First-principles data

* CrMn2Pb2O9 (space group No. 2): r2SCAN+U net magnetic moment μ 0.43 μ_B/atom
* CuYbSi (space group No. 194): r2SCAN net magnetic moment μ 0.00 μ_B/atom
* UGeO4 (space group No. 141): r2SCAN+U net magnetic moment μ 0.00 μ_B/atom
* PdAg6F8 (space group No. 162): r2SCAN net magnetic moment μ 0.00 μ_B/atom
* CoBa3Sb2O9 (space group No. 164): r2SCAN+U net magnetic moment μ 0.00 μ_B/atom [measured: CoBa3Sb2O9 (P63/mmc): saturation moment per atom 0.1293 μB (single crystal, in a saturating field, along c, 1.3 K, pulsed-field magnetization above the 32.8 T saturation field)]
* Cs3NaIrO6 (space group R-3c): r2SCAN net magnetic moment μ 0.00 μ_B/atom
* Cu3Ag5HP4O16 (space group No. 15): r2SCAN+U net magnetic moment μ 0.03 μ_B/atom
* SnSr3N (space group No. 194): r2SCAN+rVV10 net magnetic moment μ 0.12 μ_B/atom
* CoBr2 (space group No. 164): r2SCAN+U+rVV10 net magnetic moment μ 0.00 μ_B/atom
* Pt3Ni4V2 (space group No. 2): r2SCAN net magnetic moment μ 0.11 μ_B/atom
* GaSc3S (space group No. 62): r2SCAN net magnetic moment μ 0.00 μ_B/atom
* PuMg2Sb2 (space group P-3m1): r2SCAN+rVV10 net magnetic moment μ 1.20 μ_B/atom